crystal, space group, case, theory, remark, result, measured
trigonal ScGaAlN3, No. 156, biaxially strained by +0.75% in the (0001) plane, rSCAN, -, calculated E_gap 1.73 eV, -
monoclinic CdZn5STe5, No. 8, -, PET-OMAD-S (machine-learned potential), -, bulk elastic modulus 50 GPa, -
orthorhombic PbCd4Se5, No. 44, -, r2SCAN, -, directionally averaged hole effective mass (harmonic mean) 2.287 m_0, -
cubic Cs2LiInCl6, No. 225, at p = 1 GPa, r2SCAN, -, lattice parameter a 10.21 Å; crystallographic density Dx 3.743 g cm⁻³; average distance from each atom to its closest neighbor 2.747 Å; mean bond length between the In site and its 6 nearest neighbours 2.524 Å, -
Ba4Sb3AsO14, C2/m, -, r2SCAN+D3(BJ), -, electron effective mass m* 0.34 m_0, -
monoclinic Ba3SrAg4Se6, No. 8, -, HSE06, -, volume 28.0 Å³ per atom, -
cubic ordered Hf0.5Zr0.5Re2, No. 216, -, mBEEF, -, "near-Fermi-level density of states (DOS, window half-width ≈ 0.2 eV) 1.030 states/eV per atom", -
tetragonal dimanganese boride, No. 140, at p = 8 GPa, HSE12s, -, "near-Fermi-level density of states (DOS, window half-width ≈ 0.2 eV) 0.458 states/eV per atom", -
monoclinic V3GaO8, No. 8, uniaxial strain ε = -3.6% along [010], SevenNet-l3i5 (machine-learned potential), without LO-TO splitting, highest Γ-point phonon frequency 877 1/cm, -
orthorhombic B5N4P, No. 44, -, r2SCAN, -, volume 7.0 Å³ per atom, -
Cd2Be3S3Se2, Imm2, -, PET-OMAD-S (machine-learned potential), -, G_Hill 32.78 GPa; E_VRH 85.44 GPa; Hill-averaged Poisson ratio 0.303; isotropic aggregate VP 5.125 km s⁻¹; aggregate shear-wave velocity VS 2.724 km s⁻¹; Debye temperature derived from elastic moduli 339.5 K, -
orthorhombic Ni2CuIn, No. 47, -, PBEsol, -, formation enthalpy -0.04 eV atom⁻¹, -
tetragonal ZnAg2SiTe4, No. 121, -, PET-OMat-S+D3(BJ) (machine-learned potential), without LO-TO splitting, highest Γ-point phonon frequency 342 1/cm, -
orthorhombic Mg2Cd2HgSe5, No. 44, -, SevenNet-0 (machine-learned potential), -, formation enthalpy -0.78 eV atom⁻¹, -
ScAu4Al, F-43m, -, HSE06, -, bulk elastic modulus 128 GPa, -
monoclinic Sc4TiVPd6, No. 12, -, LDA, -, net spin moment 0.25 μB per atom, -
α-cristobalite GeO2, P41212, +1% biaxial strain in the (110) plane, PET-OMAD-S (machine-learned potential), -, "energy difference ΔE with respect to the unstrained lattice 0.342 meV per atom; average in-plane normal stress (+ tensile, − compressive) 0.389 GPa", -
hexagonal zirconium nickel tin, No. 186, cell parameters taken from ZrPdSn, r2SCAN, -, calculated E_gap 0.00 eV, "unstrained ZrNiSn (half-Heusler, F-43m): band gap = 0.45 eV (single crystal, optical reflectivity with Kramers-Kronig analysis)"
rhombohedral CdScS2, No. 166, -, HSE06, -, Debye temperature derived from elastic moduli 241.0 K, -
orthorhombic yttrium oxyiodide, No. 59, -, r2SCAN+D3(BJ), -, volume 26.8 Å³ per atom, -
tetragonal In4AsPSb2, No. 82, uniaxial strain ε = +2% along [001], Hartree-Fock, -, volume 32.1 Å³ per atom, -
orthorhombic V3Cu, No. 65, -, HSE06, doubtful: it includes the strain energy of another functional's geometry, formation enthalpy 0.01 eV atom⁻¹, -
rhombohedral PdNiGe2Si2, No. 166, -, SevenNet-0 (machine-learned potential), doubtful: it relaxed to a cell whose proportions differ from the given one's by over 8%, bulk elastic modulus 120 GPa, -
RbLaS2, R3m, -, PBEsol, -, formation enthalpy -1.88 eV atom⁻¹, -